At the DFT-PBEsol level, FrKLuAgCl6 (space group F-43m) shows a calculated smallest direct gap of 3.865 eV.

At the DFT-HSE06 level, GeSb6S10 (space group R-3m) ((0001) in-plane biaxial strain of -1.5%) shows a calculated smallest direct gap of 0.803 eV.

At the DFT-HSE06 level, ordered Cd0.25Hg0.75S (space group R3m) shows a calculated smallest direct gap of 0.708 eV.

According to DFT-HSE06, Ir2SbAsS2 (space group P21) (+6.75% shear strain between [100] and [010]) has a calculated smallest direct gap of 2.305 eV, a hole mass (harmonic mean over directions) of 0.397 m_e, an energy relative to the unstrained cell of 23.15 meV/atom and a shear stress of 6.319 GPa.

At the AM05 level, HfV2WO10 (space group P4) (7.5 GPa) shows a calculated smallest direct gap of 1.046 eV.

At the vdW-DF-cx level, K2LaReN4 (space group I-4) shows a calculated smallest direct gap of 2.089 eV.

According to SOGGA11-X, CsLiOsO4 (space group I-4) has a calculated smallest direct gap of 4.304 eV.

At the HSE06+D3 level, Bi2Se2ICl (space group P3m1) shows a calculated smallest direct gap of 1.576 eV.

At the DFT-PBEsol level, SrPb2Te3 (space group Immm) shows a calculated smallest direct gap of 1.395 eV.

At the GW (G0W0 from r2SCAN) level, ordered Si0.5Sn0.5 (space group P-3m1) (+1% uniaxial strain parallel to [11-20]) (remark: doubtful) shows a calculated smallest direct gap of 0.662 eV.

At the GW (G0W0 from HSE06) level, SrCF (space group C2/m) ((001) in-plane biaxial strain of -4.5%) shows a calculated smallest direct gap of 6.959 eV.

At the DFT-HSE06 level, Mg2Zn6S5Se3 (space group P3m1) shows a calculated smallest direct gap of 2.700 eV.

At the DSH level, Ag2CdBr2I2 (space group P1) shows a calculated smallest direct gap of 4.142 eV.

According to r2SCAN+D3(BJ), C4H5BrN2O (space group P-1) (2 GPa) has a calculated smallest direct gap of 3.848 eV.

At the HSE12s+SOC level, C11H12FIN4O3 (space group P1) shows a calculated smallest direct gap of 4.027 eV and a hole mass (harmonic mean over directions) of 2.409 m_e.

At the TASK level, bismuth selenide (Bi2Se3) (space group R-3) shows a calculated smallest direct gap of 1.454 eV. In experiments on Bi2Se3 (tetradymite, R-3m), the band gap is 0.27 eV (298 K).

At the GW (G0W0 from HSE06) level, ordered Cd0.75Hg0.25Se (space group Pmm2) shows a calculated smallest direct gap of 1.042 eV.

According to SCC-DFTB+LJ (tight binding), monoclinic benzene (C6H6) (space group P21/c) has a calculated smallest direct gap of 5.297 eV.

At the DFT-HSE06 level, InAl4PSb4 (space group I-4) shows a calculated smallest direct gap of 2.059 eV.

At the DFT-r2SCAN level, CaRhO6Br (space group P312) (on the lattice of SrRhO6Br) shows a calculated smallest direct gap of 0.911 eV.

At the r2SCAN+D3(BJ) level, ZrSn2S4Se2 (space group C2/m) (+3% biaxial strain in the (001) plane, other dimensions held) shows a calculated smallest direct gap of 0.579 eV.

According to evGW0@r2SCAN, B-tantalum pentoxide (+1.5% uniaxial strain parallel to [100]) has a calculated smallest direct gap of 5.043 eV. Measurements on unstrained Ta2O5 (Amm2) find a band gap of 4.0 eV (powder, diffuse reflectance).

At the r2SCANh level, C5H10N2Te2 (space group C2/c) shows a calculated smallest direct gap of 2.276 eV.

According to DFT-HSE06, MgZnHg4Se6 (space group Cm) has a calculated smallest direct gap of 0.742 eV.